Computed values

mBJ gives AlH4Na (space group P42/nmc, tetragonal) (remark: doubtful) a harmonic mean of the directional hole effective masses of 1.587 m_e.

SevenNet-l3i5 (machine-learned potential) predicts that Ca2NbSnO6 (space group P4/mmm) has a lowest q = 0 optical phonon frequency ν_opt (minus sign if imaginary) of -131.6 1/cm.

Stillinger-Weber (force field) predicts that Cd3S3SeZn (space group Ima2, orthorhombic) has a V/N of 24.3 Å^3/atom.

GGA-PBEsol predicts that LiSbTe2 (space group C2) has a formation energy of -0.42 eV atom⁻¹.

GGA-PBEsol predicts that CGeSi2 (space group I-42d, tetragonal) (biaxially strained by -1.5% in the (100) plane) has a lowest q = 0 optical phonon frequency ν_opt (minus sign if imaginary) of 141.4 1/cm.

GGA-PBEsol predicts that L12 Pd3Fe (space group Pm-3m) has an incompressibility of 199 GPa. As measured, it has a bulk modulus of 188 GPa (atomically ordered cubic (Cu3Au type), single crystal, high-pressure single-crystal neutron diffraction).

GGA-PBEsol predicts that Ge2MoSi2W (space group Cm, monoclinic) (biaxially strained by -2% in the (001) plane) has an electronic density of states near the Fermi level (within about 0.4 eV) of 0.158 states/eV per atom, an energy difference ΔE with respect to the unstrained lattice of 19.85 meV atom⁻¹ and a half-trace of the in-plane stress tensor (compression negative) of -11.69 GPa.

PET-OMat-S (machine-learned potential) gives MnP-type CrP a V/N of 12.2 Å^3/atom. In the lab, CrP (Pnma) shows a volume of 12.47 Å³/atom (diffraction).

PET-OMat-S (machine-learned potential) predicts that t-HfO2 has an incompressibility of 177 GPa. In the lab, HfO2 (PbCl2 type, Pnma) shows a bulk modulus of 340 GPa.

PBE+U gives NaCrMo2O8 (space group C2/c) a computed gap between occupied and unoccupied bands at the sampled k-points (may overestimate the band gap, reported as 0 below 0.1 eV) of 2.33 eV.

GGA-PBE predicts that spinel Cr2S4Zn (spin-unpolarized) has a computed energy band gap of 0.00 eV.

MACE-MPA-0 (machine-learned potential) gives Hf2Ni (space group Fm-3m, cubic) a formation energy of 0.01 eV atom⁻¹.

GGA-PBEsol gives 21R-CSi an electron band mass of 0.50 m_e. When CSi (α, P63mc) is measured, the electron mass is 0.6 m_e (averaged effective mass).

r²SCAN predicts that Hf3Se8Zr (space group P-42m, tetragonal) has a V/N of 23.7 Å^3/atom.

r²SCAN gives Pb5STe4 (space group I4/mmm, tetragonal) (remark: doubtful: it includes the strain energy of another functional's geometry) a formation energy of -0.52 eV atom⁻¹.

GGA-PBE gives As2Mg3O8 (space group P21/c, monoclinic) (lattice parameters set to Mg3P2O8 values) a computed energy band gap of 3.91 eV.